compound; space group; system; theory; remark; result; expt.
B11 TiAg; P4/nmm; +3% biaxial strain in the (001) plane; PBE+rVV10L; doubtful; "average electron speed at the Fermi level 3.019 10⁵ m/s; energy relative to the unstrained structure 13.29 meV per atom"; -
Ba; Im-3m; at 6 GPa; DFT-LDA; doubtful; average electron speed at the Fermi level 4.977 10⁵ m/s; -
CsCl-type ruthenium aluminide; -; -; GGA-PBEsol; doubtful; average electron speed at the Fermi level 5.591 10⁵ m/s; -
Ir3Si; #221; with the lattice vectors of Ni3Si; AM05; doubtful; average electron speed at the Fermi level 4.131 10⁵ m/s; -
vanadium nitride; #187; with the lattice vectors of TaN; GGA-PBE; -; "average electron speed at the Fermi level 2.001 10⁵ m/s; polycrystalline shear modulus in the Voigt-Reuss-Hill approximation 117.2 GPa; E_Hill 246.6 GPa; elastic stiffness coefficient c11 254.4 GPa; elastic stiffness coefficient c12 50.39 GPa; elastic stiffness coefficient c13 -46.72 GPa"; "unstrained VN (Fm-3m): shear modulus 159 GPa (isotropic average); unstrained VN (NaCl type, Fm-3m): Young's modulus 357 GPa"
B2 MgSc; #221; -; r²SCAN; doubtful; average electron speed at the Fermi level 3.611 10⁵ m/s; -
TiTaCu2; #187; -; WC; doubtful; average electron speed at the Fermi level 2.522 10⁵ m/s; -
TaSbS2; #187; -; revPBE; doubtful; average electron speed at the Fermi level 7.509 10⁵ m/s; -
auricupride (AuCu3); -; pressure: 12 GPa; GGA-PBEsol; doubtful; average electron speed at the Fermi level 8.358 10⁵ m/s; -
LaIn3; #221; -; DFT-LDA; doubtful; average electron speed at the Fermi level 6.667 10⁵ m/s; -
LaPb3; #221; -; GGA-PBE; doubtful; average electron speed at the Fermi level 5.006 10⁵ m/s; -
silver; -; shear strain of +1.5% between the [110] and [001] directions; r²SCAN; -; "average electron speed at the Fermi level 14.68 10⁵ m/s; unscreened plasma energy averaged over polarisation directions 9.327 eV; bulk resistivity × MFP, directional mean 8.524 10⁻¹⁶ Ω m²; τ_shear 0.324 GPa"; unstrained Ag (Fm-3m): plasma energy 9.1 eV (Drude model parameter)
Al; Fm-3m; -; GGA-PBEsol; doubtful; average electron speed at the Fermi level 14.46 10⁵ m/s; -
cubic ReO3; Pm-3m; -1.2% biaxial strain in the (001) plane; GGA-PBEsol; -; "average electron speed at the Fermi level 8.994 10⁵ m/s; unscreened plasma energy averaged over polarisation directions 5.943 eV; ab-plane unscreened plasma frequency 6.000 eV; unscreened plasma frequency along c 5.827 eV; bulk resistivity × MFP, directional mean 12.72 10⁻¹⁶ Ω m²; bulk resistivity × MFP, basal plane 12.60 10⁻¹⁶ Ω m²"; "ReO3 (Pm-3m): plasma energy 5.5 eV (by Drude analysis of optical data, on a bulk sample); unstrained ReO3 (Pm-3m): plasma energy 5.5 eV"
B2 PdCu; #221; pressure: 20 GPa; r²SCAN; -; "average electron speed at the Fermi level 4.373 10⁵ m/s; unscreened plasma energy averaged over polarisation directions 6.453 eV; bulk resistivity × MFP, directional mean 8.592 10⁻¹⁶ Ω m²"; -
AgAl3; #65; -; DFT-LDA; doubtful; average electron speed at the Fermi level 10.66 10⁵ m/s; -